| crystal | symmetry | measured | theory | remark | enthalpy of formation [eV/atom] |
|---|---|---|---|---|---|
| Cd-In compound CdIn2 | Fm-3m | - | PET-OMat-S (machine-learned potential) | - | 0.05 |
| chalcopyrite InAgTe2 | - | formation enthalpy -115 kJ/mol (at 298 K, by electromotive force measurements) | LAK | doubtful: it includes the strain energy of another functional's geometry | -0.40 |
| tungsten iridium germanide WIrGe2 | Fm-3m | - | GGA-PBEsol | - | 0.11 |
| Nb-Rh compound NbRh | P4/mmm | - | optB88-vdW | - | -0.44 |
| tin oxide SnO2 | I-42d | SnO2 (tetragonal, P42/mnm): formation enthalpy -577.63 kJ/mol, or -1.9956 eV/atom (298 K) | r²SCAN | - | -1.43 |
| WNbCN | P3m1 | - | GGA-PBEsol | - | -0.69 |
| Li-Ga compound LiGa2 | Fm-3m | - | PET-MAD-S 1.6 (machine-learned potential) | - | 0.02 |
| strontium calcium sulfide SrCa3S4 | Pm-3m | - | GGA-PBE | - | -2.14 |
| Ta-Ti-W compound TaTiW2 | P4/mmm | - | r²SCAN | - | 0.01 |
| La-Zn compound LaZn5 | P6/mmm | formation enthalpy -188.4 kJ/mol (powder, 298 K, solution calorimetry in liquid tin) | GGA-PBEsol | - | -0.31 |
| Li-Ca compound Li3Ca | Pm-3m | - | PET-OMAD-S (machine-learned potential) | - | 0.05 |
| chalcopyrite CdGeP2 | I-42d | formation enthalpy -97.2 kJ/mol | PET-OMAD-S (machine-learned potential) | - | -0.10 |